## fluorite O2Th, uniaxial strain ε = -0.75% along [111]
HSE06 results
calculated lowest direct band-gap energy E_dir: 6.255 eV
experimental value: unstrained O2Th (Fm-3m): band gap 5.5 eV (approximate)

## Na2O4PTl [I-42m]
GW (G0W0@r2SCAN) results
calculated lowest direct band-gap energy E_dir: 5.506 eV

## lithium sodium niobium oxide (LiNaNb2O6) [Pmm2]
HSE06 results
calculated lowest direct band-gap energy E_dir: 3.334 eV

## cadmium tin selenide (Cd3SnSe4) [I-42m], uniaxial strain ε = -2% along [100]
HSE06 results
calculated lowest direct band-gap energy E_dir: 2.144 eV
strain-induced change in total energy: 0.700 meV/atom
tension-positive uniaxial stress: -0.350 GPa

## ordered Cd0.2Zn0.8S [R3m], sheared by +1.8% between the [0001] and [11-20] axes
r2SCAN results
calculated lowest direct band-gap energy E_dir: 2.110 eV
experimental value: Cd0.2Zn0.8S (alloy, F-43m): band gap 3.25 eV (film, 190 nm, optical absorption)

## indium gallium aluminum arsenide (InGaAlAs3) [P3m1], uniaxial strain ε = +1.5% along [0001]
SCAN0 results
calculated lowest direct band-gap energy E_dir: 1.719 eV

## AlIn2N3 [Imm2]
r2SCAN0 results
calculated lowest direct band-gap energy E_dir: 2.532 eV

## magnesium mercury zinc telluride (Mg2HgZnTe4) [Pmm2]
B1WC results
calculated lowest direct band-gap energy E_dir: 1.890 eV

## MgS2Te2Zn3 [C2], uniaxial strain ε = -1.6% along [100]
PBEsol results
calculated lowest direct band-gap energy E_dir: 1.599 eV

## B2GaP3 [P3m1], under biaxial strain of +1.6% in the (0001) plane
SCAN results
calculated lowest direct band-gap energy E_dir: 1.378 eV

## thallium barium tin telluride (Tl2BaSn2Te4) [C2/m], uniaxial strain ε = +1.5% along [010]
Hartree-Fock+SOC results
calculated lowest direct band-gap energy E_dir: 4.532 eV

## Cu2ZnSiS4 [Pc], -1% uniaxial strain along [100]
HSE06 results
calculated lowest direct band-gap energy E_dir: 3.093 eV
strain-induced change in total energy: 0.808 meV/atom
tension-positive uniaxial stress: -1.408 GPa
experimental value: unstrained Cu2ZnSiS4 (wurtz-stannite, Pmn21): smallest direct gap 3.32 eV (300 K)

## MoN2 [Fd-3m]
M11-L results
calculated lowest direct band-gap energy E_dir: 0.590 eV

## Hg2CdSTe2 [Cm]
HSE06 results
calculated lowest direct band-gap energy E_dir: 0.356 eV
hole eff. mass (directional harmonic avg.): 0.091 m_0

## magnesium scandium hafnium nitride (MgSc2HfN4) [P2/m], uniaxial strain ε = +2% along [100]
HISS+SOC results
calculated lowest direct band-gap energy E_dir: 1.198 eV
strain-induced change in total energy: 5.778 meV/atom
tension-positive uniaxial stress: 8.200 GPa

## barium iodide (BaI2) [P-62m]
AM05 results
calculated lowest direct band-gap energy E_dir: 3.010 eV